Simulation summary

Formula & Space group & Case & expt. & Theory & Remark & Result \\
\hline
rhombohedral KNi$_{3}$InS$_{2}$ & R$\bar{3}$m, #166 & - & - & r²SCAN & - & density 4.49 g cm⁻³; energy relative to competing phases 97 meV per atom; cohesive energy 3.87 eV atom⁻¹; density of states at the Fermi energy 0.13 per eV per atom \\
rhombohedral Na$_{8}$OF$_{3}$ & R$\bar{3}$m, #166 & - & - & PBE & - & density 1.70 g cm⁻³; energy relative to competing phases 70 meV per atom; cohesive energy 2.86 eV atom⁻¹; density of states at the Fermi energy 0.17 per eV per atom \\
tetragonal Li$_{4}$Cu$_{2}$SbAs & I$\bar{4}$2d, #122 & - & - & r²SCAN & - & formation energy per atom -0.51 eV atom⁻¹ \\
tetragonal LiTi$_{2}$Al$_{5}$ & P4/mmm, #123 & - & - & r²SCAN & - & density 3.20 g cm⁻³; energy relative to competing phases 35 meV per atom; cohesive energy 3.99 eV atom⁻¹; density of states at the Fermi energy 0.31 per eV per atom \\
trigonal uranic oxide (UO$_{3}$) & P$\bar{3}$m1, #164 & temperature: 300 & - & Boltzmann equation in PET-OMat, on a structure that the potential relaxed and DFT didn't & - & orientationally averaged κ$_{ph}$ at T = 300 K from the BTE with MLIP force constants 3.35 W m⁻¹ K⁻¹; lattice thermal conductivity along the most conductive direction at 300 K from the Boltzmann transport equation with a machine-learned potential 4.82 W m⁻¹ K⁻¹; isotropic average of κ$_{l}$ at 300 K in the absence of isotopic disorder (MLFF-based Boltzmann transport calculation) 3.36 W m⁻¹ K⁻¹; phonon ⟨Γ/ω⟩ at 300 K (MLIP, BTE) 4.1 %; off-diagonal fraction κ$_{OD}$/κ$_{L}$ at 300 K (phonon Boltzmann transport, MLFF) 10 %; relative contribution of four-phonon processes to the scattering of heat-carrying modes at 300 K, from the Boltzmann transport equation with a machine-learned potential 10 % \\
monoclinic CsCo$_{2}$NbS$_{6}$ & C2, #5 & - & - & HSE06 & - & calculated smallest valence-to-conduction band separation at the same k-point 1.64 eV \\
cubic ThCoBi & F$\bar{4}$3m, #216 & - & - & r²SCAN & - & magnetization M 0.00 μB/atom \\
tetragonal cesium fluoborate (CsBF$_{4}$) & P4/n, #85 & - & CsBF4 (orthorhombic, Pnma): refractive index = 1.35 (single value listed) & r2SCAN, of the electrons alone, at long wavelengths & - & refractive index n 1.399; optical birefringence 0.004 \\
tetragonal LaFePO & P4/nmm, #129 & - & - & PBEsol & - & thermal pressure coefficient at 300 K (PBEsol) 2.40 MPa/K; absolute value of the temperature derivative of pressure at constant volume and 300 K, calculated with PBEsol 2.40 MPa/K \\
triclinic HfClF$_{3}$ & P$\bar{1}$, #2 & - & - & r2SCAN+rVV10 & without LO-TO splitting & ω$_{max}$(Γ) 521 cm⁻¹ \\
CaMg5SbAs3 & P3m1 & - & - & r²SCAN & - & magnetization M 0.00 μB/atom \\
CaCu5-type SrPt$_{5}$ & - & - & - & phonons alone in PBEsol, at 300 K & - & electron mean free path at 300 K 8.3 nm \\
Cs5AuBi2 & R-3m & - & - & HSE06 & - & calculated smallest valence-to-conduction band separation at the same k-point 1.57 eV \\
lithium niobate-type zinc metagermanate & - & - & - & r²SCAN & - & magnetization M 0.00 μB/atom \\
tetragonal Cs$_{2}$HgNiCl$_{6}$ & I4/mmm, #139 & - & - & r2SCAN+rVV10 & - & cell volume per atom 27.6 Å^3/atom \\
monoclinic Ba$_{2}$GaGeN & P2$_{1}$/m, #11 & - & - & HSE06 & - & formation energy per atom -0.64 eV atom⁻¹ \\
monoclinic LiSr$_{2}$ReN$_{4}$ & P2$_{1}$/m, #11 & - & - & G0W0 with spin-orbit coupling & - & calculated bandgap 3.33 eV \\
monoclinic zirconium chloride (ZrCl$_{4}$) & C2/m, #12 & - & - & derived from perturbation theory for the dielectric response (r2SCAN) & - & highest principal index of refraction 1.90; max. principal BEC of Zr 5.61 e \\
wurtzite zinc telluride & P6$_{3}$mc, #186 & - & ZnTe (F-43m): density = 5.51 g/cm³ (300 K); ZnTe (P63mc): band gap = 2.3 eV (nanostructure, micro-photoluminescence of single nanowires at room temperature) & HSE06 & - & calculated smallest valence-to-conduction band separation at the same k-point 2.18 eV; density 5.51 g cm⁻³ \\
K2MgTe2 & Ibam & - & - & r2SCAN+rVV10 & - & calculated smallest valence-to-conduction band separation at the same k-point 3.14 eV \\
MoRhB & Pnma & - & - & r²SCAN & - & density 9.99 g cm⁻³; energy relative to competing phases 89 meV per atom; cohesive energy 6.09 eV atom⁻¹; density of states at the Fermi energy 0.41 per eV per atom \\
tetragonal RbAlSn & P4/nmm, #129 & - & - & PBEsol & - & lowest principal resistivity ρ$_{min}$ at 300 K (phonon scattering only) 38.63 μΩ cm; ρ$_{max}$/ρ$_{min}$ over crystal directions 73.18; phonon contribution to the electrical resistivity at 77 K (Ziman formula) 11.35 μΩ cm; phonon-limited (1/ρ)(dρ/dT) at T = 300 K 0.351 % per K; Drude relaxation time at 300 K 11.1 fs; unscreened plasma energy ħω_p calculated with the PBEsol functional 2.77 eV \\
Hf4Zr4N & P-3m1 & - & - & r²SCAN & - & cell volume per atom 20.5 Å^3/atom \\
BaHgTeSe & Cmc21 & - & - & vdW-DF-cx & - & cell volume per atom 32.5 Å^3/atom \\